{"formula": "AuAg3Se2", "sg": "R32", "xc": "HSE06", "remark": "doubtful: it includes the strain energy of another functional's geometry", "formation enthalpy [eV per atom]": -0.15, "experimental value": "AuAg3Se2 (I4132): formation enthalpy = -77.17 kJ/mol (powder, 298.15 K, EMF of solid-state galvanic cells)"}
{"formula": "Ge2Sn3ZnO6", "sg": "P4mm", "xc": "r²SCAN", "remark": "doubtful: it includes the strain energy of another functional's geometry", "formation enthalpy [eV per atom]": -1.20}
{"formula": "HfVNi4Si4", "sg": "Cmmm", "xc": "HSE06", "remark": "doubtful: it includes the strain energy of another functional's geometry", "formation enthalpy [eV per atom]": -0.59}
{"formula": "In3CuPt2La3", "sg": "P-62m", "xc": "GAM", "formation enthalpy [eV per atom]": -0.61}
{"formula": "PbMg4SiO8", "sg": "P3m1", "xc": "WC", "remark": "doubtful: it includes the strain energy of another functional's geometry", "formation enthalpy [eV per atom]": -2.39}
{"formula": "Y2S2Te", "sg": "Immm", "xc": "PET-OMat-S (machine-learned potential)", "formation enthalpy [eV per atom]": -1.90}
{"formula": "PtS", "sg": "Fm-3m", "xc": "r²SCAN", "formation enthalpy [eV per atom]": -0.05, "experimental value": "PtS (cooperite, P42/mmc): formation enthalpy = -81.6 kJ/mol"}
{"formula": "Cu2NiBa", "sg": "R3m", "xc": "PBEsol", "formation enthalpy [eV per atom]": -0.01}
{"formula": "GaCdAgTe3", "sg": "Cc", "xc": "r²SCAN", "formation enthalpy [eV per atom]": -0.40}
{"formula": "Al2Ca6O", "sg": "Fm-3m", "xc": "r²SCAN", "formation enthalpy [eV per atom]": -0.80}
{"formula": "FeCuNaTeSe", "sg": "P3m1", "xc": "PET-OMat-S (machine-learned potential)", "formation enthalpy [eV per atom]": -0.31}
{"formula": "Ni3Mn2", "sg": "I4/mmm", "xc": "PBEsol", "remark": "not the ground state; doubtful: it relaxed to a cell whose proportions differ from the given one's by over 8%", "formation enthalpy [eV per atom]": 0.04}